Simulation summary

With PET-OMAD-S (machine-learned potential), we obtain for rhombohedral antimony (remark: without LO-TO splitting) a highest zone-center phonon of 135 cm⁻¹. When Sb (R-3m) is measured, the highest zone-centre phonon is 149.8 cm⁻¹ (A7 (Sb-I), 300 K, Raman spectroscopy).

Calculations on β-silicon nitride (initial space group P63/m) with DFT (PBEsol) (remark: without LO-TO splitting) yield a highest zone-center phonon of 1040 cm⁻¹. Experiment gives Si3N4 (P63/m) a highest zone-centre phonon of 1047 cm⁻¹ (Raman).

With DFT (LDA), we obtain for cubic Be₅Pd (No. 216) (remark: without LO-TO splitting) a highest zone-center phonon of 879 cm⁻¹.

With DFT (PBEsol), we obtain for hexagonal W₂MoC₃ (No. 187) (remark: without LO-TO splitting) a highest zone-center phonon of 733 cm⁻¹.

Calculations on ε-hafnium dihydride with PET-OMAD-S (machine-learned potential) (remark: without LO-TO splitting) yield a highest zone-center phonon of 1359 cm⁻¹.

Calculations on rock-salt lithium chloride (No. 225) with DFT (PBEsol) (remark: without LO-TO splitting) yield a highest zone-center phonon of 221 cm⁻¹. Experiment gives LiCl (Fm-3m) a highest zone-centre phonon of 201 cm⁻¹ (film, far-infrared transmission).

With DFT (r2SCAN), we obtain for TiMo3 (P4/mmm) (remark: without LO-TO splitting) a highest zone-center phonon of 302 cm⁻¹.

Calculations on AlB2-type ZrB2 (P6/mmm) (at 5 GPa) with PET-OMAD-S (machine-learned potential) (remark: without LO-TO splitting) yield a highest zone-center phonon of 763 cm⁻¹.

With PET-OMAD-S (machine-learned potential), we obtain for rock-salt tantalum monocarbide (+1.6% biaxial strain parallel to (001)) (remark: without LO-TO splitting) a highest zone-center phonon of 587 cm⁻¹.

With DFT (PBEsol), we obtain for rock-salt TiN (Fm-3m) (-3.6% uniaxial strain along [110], other dimensions held) (remark: without LO-TO splitting) a highest zone-center phonon of 598 cm⁻¹.

With PET-OMat-S (machine-learned potential), we obtain for fluorite-type PtGa2 (Fm-3m) (+1.12% shear strain between [110] and [001]) (remark: without LO-TO splitting) a highest zone-center phonon of 151 cm⁻¹.

Calculations on Heusler LiPd2Ge (Fm-3m) (-2% uniaxial strain along [001]) with PET-MAD-S 1.6 (machine-learned potential) (remark: without LO-TO splitting) yield a highest zone-center phonon of 398 cm⁻¹.

Calculations on orthorhombic Rb₂PtS₂ (No. 71) with DFT (PBEsol) (remark: without LO-TO splitting) yield a highest zone-center phonon of 349 cm⁻¹.

With PET-OMAD-S (machine-learned potential), we obtain for Heusler ScNi2Sn (Fm-3m) (remark: without LO-TO splitting) a highest zone-center phonon of 247 cm⁻¹.

Calculations on rutile stannic oxide (-1% biaxial strain parallel to (001)) with MACE-MPA-0+D3(BJ) (machine-learned potential) (remark: without LO-TO splitting) yield a highest zone-center phonon of 745 cm⁻¹. Experimentally, unstrained SnO2 (rutile, P42/mnm) has a highest zone-centre phonon of 779.2 cm⁻¹ (powder, Raman).

With PET-MAD-S 1.6 (machine-learned potential), we obtain for hcp Ag (P63/mmc) (+1% biaxial strain in the (0001) plane) (remark: without LO-TO splitting) a highest zone-center phonon of 161 cm⁻¹.

Calculations on soda niter (sodium nitrate) (at 5 GPa) with DFT (PBEsol) (remark: without LO-TO splitting) yield a highest zone-center phonon of 1449 cm⁻¹. In the lab, NaNO3 (R-3c) shows a highest zone-centre phonon of 1384 cm⁻¹ (powder, film, micro-Raman).

With PET-OMAD-S (machine-learned potential), we obtain for NiSi2 (Fm-3m) (at 4 GPa) (remark: without LO-TO splitting) a highest zone-center phonon of 333 cm⁻¹.

Calculations on cubic rhenium trioxide (No. 221) with SevenNet-0 (machine-learned potential) (remark: without LO-TO splitting) yield a highest zone-center phonon of 596 cm⁻¹.

With DFT (r2SCAN), we obtain for tetragonal Rh₃Ag (No. 123) (remark: without LO-TO splitting) a highest zone-center phonon of 245 cm⁻¹.

Calculations on rhombohedral YTlS₂ (No. 166) with PET-OMAD-S (machine-learned potential) (remark: without LO-TO splitting) yield a highest zone-center phonon of 265 cm⁻¹.

Calculations on cubic LiPd₂Sn (No. 225) with DFT (PBEsol) (remark: without LO-TO splitting) yield a highest zone-center phonon of 359 cm⁻¹.

Calculations on tetragonal LaB₂C₂ (No. 127) with PET-OMAD-S (machine-learned potential) (remark: without LO-TO splitting) yield a highest zone-center phonon of 1285 cm⁻¹.

With PBE+D2, we obtain for L12 ScAl3 (Pm-3m) (at 5 GPa) (remark: without LO-TO splitting) a highest zone-center phonon of 349 cm⁻¹.